DFT results

| Compound | Space group | System | Functional | Remark | Top optical phonon [cm-1] | observed |
|---|---|---|---|---|---|---|
| ZnLa2BaTe5 | No. 140 | - | r²SCAN | without LO-TO splitting | 210 | - |
| Cu2MgGeSe4 | No. 121 | -1.5% uniaxial strain along [001] | r²SCAN | without LO-TO splitting | 287 | - |
| Ir4P4Te3S | No. 146 | -1.5% biaxial strain in the (0001) plane | MACE-MPA-0 (machine-learned potential) | without LO-TO splitting | 370 | - |
| Au2N2C2SO | Pm | on the lattice of Ag2N2C2SO | rVV10 | without LO-TO splitting | 2149 | - |
| Ga2In2PAs3 | No. 25 | - | PBEsol | without LO-TO splitting | 324 | - |
| Mo2SiGe | No. 10 | - | HSE06 | without LO-TO splitting | 388 | - |
| HfTiMnNi | P4mm | - | PBEsol | without LO-TO splitting | 314 | - |
| GeAsSe | Pnna | +2.25% uniaxial strain along [010] | r2SCAN+D3(BJ) | without LO-TO splitting | 321 | - |
| LuSbSe | No. 139 | - | HISS | without LO-TO splitting | 175 | - |
| ZnSrSi | No. 194 | - | PBEsol | without LO-TO splitting | 293 | - |
| Li2CdSnBr6 | R3 | +1.5% biaxial strain in the (10-10) plane | r²SCAN | without LO-TO splitting | 222 | - |
| CaSb2HfO6 | R3 | on the lattice of CaSb2TiO6 | PBEsol | without LO-TO splitting | 698 | - |
| WZ InP | - | +0.75% uniaxial strain along [1-100] | GFN1-xTB (tight binding) | without LO-TO splitting | 335 | unstrained InP (zinc blende (B3), F-43m): highest zone-centre phonon = 306.9 cm⁻¹ (confocal micro-Raman) |
| Rh3Sc | No. 221 | - | vdW-DF3-opt2 | without LO-TO splitting | 241 | - |
| hexagonal close-packed Al | - | -1.6% uniaxial strain along [0001] | EAM (force field) | without LO-TO splitting | 301 | - |
| MgLiKS2 | No. 119 | - | MACE-MPA-0+D3(BJ) (machine-learned potential) | without LO-TO splitting | 406 | - |
| MgCd2ZnSO3 | Pm | +1.6% uniaxial strain along [010] | HSE06 | without LO-TO splitting | 527 | - |
| Zr2HfBa3O9 | No. 164 | +3.38% shear strain between [0001] and [11-20] | r²SCAN | without LO-TO splitting | 794 | - |
| Al3Ru2 | No. 139 | -4.5% biaxial strain in the (110) plane, other dimensions held | PET-MAD-S 1.6 (machine-learned potential) | without LO-TO splitting | 476 | - |
| Cu2AlBSe4 | I-4 | +3% uniaxial strain along [001] | r²SCAN | without LO-TO splitting | 531 | - |
| 4H-SiC | No. 186 | +1.5% shear strain between [0001] and [1-100] | Tersoff (force field) | without LO-TO splitting | 981 | unstrained SiC (3-layer polytype, F-43m): highest zone-centre phonon = 795 cm⁻¹ (Raman) |
| Ag2RuSc3 | No. 123 | +1% uniaxial strain along [001] | HSEsol | without LO-TO splitting | 313 | - |
| rhombohedral Al4C3 | R-3m | -0.5% uniaxial strain along [1-100] | PBEsol | without LO-TO splitting | 859 | unstrained Al4C3 (R-3m): highest zone-centre phonon = 864.4 cm⁻¹ (powder, Raman) |
| Au2Ca | No. 74 | - | PBEsol | without LO-TO splitting | 204 | - |
| HfMo3S7Te | No. 156 | - | HSE06+D3(BJ) | without LO-TO splitting | 480 | - |
| CuCs2Cl | No. 63 | - | PBEsol | without LO-TO splitting | 222 | - |
| Pt3Cs2Te4 | No. 69 | - | PBEsol | without LO-TO splitting | 193 | - |
| Pb2HfGeO8 | No. 47 | - | r²SCAN | without LO-TO splitting | 785 | - |
| γ-TeO2 | - | -3.6% uniaxial strain along [100] | PBEsol | without LO-TO splitting | 778 | TeO2 (P41212): highest zone-centre phonon = 786 cm⁻¹ (at 85 K, by Raman scattering, on a single crystal) |
| Cs2GeP2 | No. 72 | -1.2% biaxial strain in the (100) plane | PBEsol | without LO-TO splitting | 359 | - |
| Mo4HfSc | No. 216 | at 10 GPa | HSE06 | without LO-TO splitting | 352 | - |
| RaLi2SiSe4 | No. 121 | - | r²SCAN | without LO-TO splitting | 411 | - |